Calculated properties

| Compound | Space group | System | Functional | Remark | Result | measured |
|---|---|---|---|---|---|---|
| ordered Ta₀.₂₅Nb₀.₇₅N | Pmm2, No. 25 | at 1.5 GPa | DFT-PBE | - | volume 11 Å³/atom | - |
| ordered Mg₀.₅Cd₀.₅SnO₃ | R3, No. 146 | +5.4% [11-20]/[0001] shear strain | HSE06@PBE | - | theoretical band gap 3.1 eV | - |
| intermetallic MnFe₂Pt₃ | P2/m, No. 10 | - | DFT-PBE | - | mean distance from the Pt site to its 12 nearest neighbours 2.729 Å | - |
| CrMoO₅S | Pm, No. 6 | biaxial ε∥ = -1.5%, (001) plane | r²SCAN+rVV10 | without LO-TO splitting | highest zone-center phonon frequency 1040 cm-1 | - |
| FePdB | Cm | - | DFT-PBE | - | volume 11 Å³/atom | - |
| orthorhombic nickel germanide | Pnma, No. 62 | - | DFT-PBEsol | - | density 8.312 g/cm³; mean distance to the nearest neighbour 2.324 Å; lattice constant a 5.321 Å; lattice constant b 3.439 Å; lattice constant c 5.735 Å; mean distance from the Ge site to its 8 nearest neighbours 2.513 Å | a = 5.4, b = 3.45, c = 5.85 Å (powder, X-ray diffraction, on the paper's own axes) |
| ordered Ga₀.₅Al₀.₅Sb | P-4m2, No. 115 | [110] axis strained uniaxially by +1% | DFT (LDA) | without LO-TO splitting | highest zone-center phonon frequency 332 cm-1 | - |
| marcasite-type ruthenium diarsenide | - | - | MACE-MPA-0 (machine-learned potential) | - | volume 17 Å³/atom | volume = 16.61 Å³/atom (diffraction) |
| Pt₃CoSi₄ (platinum cobalt silicide) | P2₁/m, No. 11 | +3% biaxial strain in (010), no Poisson relaxation | PET-OMAD-S (machine-learned potential) | - | energy relative to the unstrained cell 30.38 meV/atom; mean in-plane stress, positive in tension 10.75 GPa | - |
| ScSbSeTe₂ | - | two-dimensional (2D) nanosheet, εxx = +1%, other strain components zero, x ∥ shortest lattice vector | DFT (LDA) | doubtful: the k-points may have missed a band edge, or a crossing of bands | ionization energy 6.1 eV | - |
| YScO₃ (yttrium scandate) | P6₃/mmc, No. 194 | [1-100] axis strained uniaxially by -0.8% | DFT-HSE06 | - | theoretical smallest direct gap 4.899 eV | - |
| intermetallic Ru₂Rh₃Co₃ | P3m1, No. 156 | biaxial ε∥ = +2%, (0001) plane | PET-OMat-S (machine-learned potential) | - | volume 13 Å³/atom | - |
| intermetallic CoCu₂In | P4mm, No. 99 | - | PET-OMat-S (machine-learned potential) | - | volume 14 Å³/atom | - |
| ordered CdS₀.₁₂₅Se₀.₈₇₅ | Pm, No. 6 | +3% [100]/[010] shear strain | DFT-PBE | - | hole mass (harmonic mean over directions) 0.221 m_e | - |
| AlVSe₄ (aluminum vanadium selenide) | - | two-dimensional (2D) nanosheet, biaxially strained in plane by +1.5% | DFT-r2SCAN | - | work function 5.7 eV | - |
| colquiriite-type CrCaLiF₆ | - | +6.75% [1-100]/[0001] shear strain | DFT-HSE06 | - | theoretical band gap 6.0 eV | - |
| In₄N₃Cl₃ | - | two-dimensional (2D) nanosheet | DFT-PBE | doubtful | electron affinity 5.1 eV | - |
| ordered Cd₀.₅Hg₀.₅Se₀.₅Te₀.₅ | P3m1, No. 156 | - | Stillinger-Weber (force field) | without LO-TO splitting | highest zone-center phonon frequency 223 cm-1 | - |
| ordered Sn₀.₂Ge₀.₈Te | Cm, No. 8 | - | PET-OMat-S (machine-learned potential) | - | volume 30 Å³/atom | - |
| LiCuGa₂Se₄ (lithium copper gallium selenide) | I-4, No. 82 | - | B3LYP | - | theoretical band gap 2.4 eV | - |
| GaAl2BSb4 | Pmm2 | - | DFT (LDA) | doubtful: the gap is so narrow that the bands may be inverted | hole mass (harmonic mean over directions) 0.143 m_e | - |
| TlZn₃PAs₂ | P-6m2, No. 187 | +1% biaxial strain in (0001), no Poisson relaxation | DFT-PBEsol | - | density of states within about 0.2 eV of the Fermi level 0.496 states/eV per atom; energy relative to the unstrained cell 1.485 meV/atom | - |
| wurtzite zinc telluride | - | biaxial ε∥ = +1%, (0001) plane | PBE+D3(BJ) | - | volume 29 Å³/atom | unstrained ZnTe (P63mc): volume = 27.59 Å³/atom (diffraction) |
| MgTiS₃ (magnesium titanium sulfide) | Cm, No. 8 | - | DFT-r2SCAN | - | density 2.795 g/cm³; mean distance to the nearest neighbour 2.385 Å; lattice constant a 18.54 Å; lattice constant b 3.529 Å; lattice constant c 6.122 Å; β of the conventional cell 92.88 ° | - |
| ZnMn2Te4 | Fd-3m | - | DFT-PBE | - | lattice constant a 11.49 Å; density 6.002 g/cm³; mean distance to the nearest neighbour 2.697 Å; shortest distance from Zn to its first shell of neighbours 2.666 Å; longest distance from Zn to its first shell of neighbours 2.666 Å | a = 11 Å (spinel, sample contains ZnTe and unknown impurity, X-ray diffraction) |
| ordered AlSe₀.₇₅S₀.₂₅ | P3m1, No. 156 | biaxial ε∥ = +3%, (0001) plane | PET-OMAD-S+D3(BJ) (machine-learned potential) | - | volume 23 Å³/atom | - |
| Zr₂Hf₂C₃N | R-3m, No. 166 | - | PET-MAD-S 1.6 (machine-learned potential) | - | shear modulus (Hill average) 155.7 GPa; Young's modulus (Hill average) 377.9 GPa; elastic constant C11 423.8 GPa; elastic constant C12 114.2 GPa; elastic constant C13 124.5 GPa; elastic constant C33 402.4 GPa | - |
| InOF (indium oxyfluoride) | Fddd, No. 70 | - | DFT-PBE | - | theoretical band gap 1.4 eV | - |
| Ti4CN3 | Pmmm | at 3 GPa | DFT-PBEsol | - | longest distance from C to its first shell of neighbours 2.121 Å; change in volume -0.997 % | - |
| ScInAl₂O₆ (scandium indium aluminum oxide) | R3, No. 146 | at the lattice parameters of ScGaAl₂O₆ | DFT-PBE | - | theoretical smallest direct gap 3.868 eV | - |
| intermetallic PdNi | Pmmn, No. 59 | - | EAM (force field) | - | shear modulus (Hill average) 43.72 GPa; Young's modulus (Hill average) 120.1 GPa; Poisson's ratio (Hill average) 0.373; longitudinal speed of sound in a polycrystal 4.551 km/s; transverse speed of sound in a polycrystal 2.047 km/s; elastic Debye temperature 291.3 K | - |
| PtTe2 | - | sheet, +4% biaxial strain in its plane | optB88-vdW | without LO-TO splitting | highest zone-center phonon frequency 164 cm-1 | - |